| Compound | Space group | System | Method | Remark | Result | expt. |
|---|---|---|---|---|---|---|
| Mn2 Ni5 Pt1 | P4/mmm, No. 123 | neutral Pt vacancy (VPt), 32-atom simulation cell | r2SCAN+rVV10 | - | total magnetization of the cell 42.99 Bohr magnetons; maximum site-projected spin moment 3.619 Bohr magnetons | - |
| (110)-oriented Se1 Zn1 surface | - | 10.0-Å-thick slab | r2SCAN | - | VBM depth below vacuum 5.95 eV | ionisation energy 6.82 eV ((110) face) |
| O3 W1 | Pm-3m, No. 221 | - | r2SCAN | - | lattice parameter along the a axis 3.808 Å; density 6.973 g cm⁻³; average nearest-neighbor distance ⟨dNN⟩ 1.904 Å; average distance from O to its 2 nearest neighbors 1.904 Å | a = 3.772 Å (powder); O3 W1 (P21/c): density 7.16 g/cm³ (specific gravity) |
| Ca1 Co1 Ni1 P2 | I-4m2, No. 119 | - | PET-OMat-S (machine-learned potential) | - | volume 14.2 Å^3/atom | - |
| Cd1 In4 O8 Zn1 | F-43m, No. 216 | - | MACE-MPA-0 (machine-learned potential) | - | modulus of rigidity (Hill average) 49.42 GPa; Young's modulus E in the Hill approximation 131.6 GPa; Γ-point frequency of the computational cell's topmost phonon branch 596.1 cm^-1; excess enthalpy over a mechanical mixture of Fd-3m CdIn2O4 and Fd-3m ZnIn2O4 7.820 meV per atom | - |
| HfTiTe4 | C2/m | - | r2SCAN+rVV10 | doubtful: it includes the strain energy of another functional's geometry | excess enthalpy over a mechanical mixture of P-3m1 HfTe2 and P-3m1 TiTe2 11.53 meV per atom | - |
| (11-20)-oriented C1 Cd1 Si1 Te1 surface | R3m, No. 160 | 5.8-Å-thick slab | r2SCAN | - | E_surf 0.51 J/m² | - |
| TiAl3 | C2/m | Ta substituting for Ti, 1 in 8 | r2SCAN | - | average DOS within approximately ±0.4 eV of the Fermi level 0.331 states/eV per atom | - |
| Co2 Ge1 | Pnma, No. 62 | As dopant on a Ge site (AsGe), 12.5% As doping | PBEsol | - | lattice parameter along the a axis 4.965 Å; lattice parameter b 3.760 Å; unit-cell edge length c 7.130 Å; ⟨dNN⟩ (dopant site, 10-fold coordination) 2.427 Å; ΔV_atom/V_atom 0.106 % | - |
| (0001)-oriented β-Si3N4 surface | - | 7.3-Å-thick slab | PBE0@PBE | - | VBM depth below vacuum 7.07 eV | - |
| (10-10)-oriented Mo2 Nb1 surface | P-3m1, No. 164 | 10.5-Å-thick slab | AM05 | doubtful: the cells may differ in a second way, such as a distortion that only some of them made, so their differences needn't come from the stated change | E_surf 2.74 J/m² | - |
| Sr2ZrTiO6 | I4/m | (100) surface, 8.4 Å film | PBEsol | - | calculated minimum direct band gap 2.966 eV | - |